First-principles data

B3 magnesium telluride was studied in r2SCAN+rVV10, where its volume equals 33 Å³/atom. Measurements on MgTe (P63mc) find a volume of 32.42 Å³/atom (diffraction).